Simulation summary

Crystal & Symmetry & System & experiment & Theory & Result \\
\hline
FePdNi & Imm2 & -3% uniaxial strain along [010], other dimensions held & - & DFT-PBEsol & average nearest-neighbor distance 2.488 Å; minimum first-shell distance around Fe 2.450 Å; d$_{max}$ from Fe to its first coordination shell 2.809 Å \\
Pb2ZrSnO6 & I4mm & - & - & SevenNet-0 (machine-learned potential) & lowest zone-centre optic mode frequency (negative when imaginary) -72.51 1/cm \\
D022 VNi$_{3}$ & - & at 4 gigapascals & VNi3 (I4/mmm) at ambient pressure: volume 11.14 Å³/atom (diffraction) & MACE-MPA-0 (machine-learned potential) & V/N 11 Å³ per atom \\
L21 Ru$_{2}$FeSn & - & - & volume 14.91 Å³/atom (diffraction) & rev-vdW-DF2 & V/N 15 Å³ per atom \\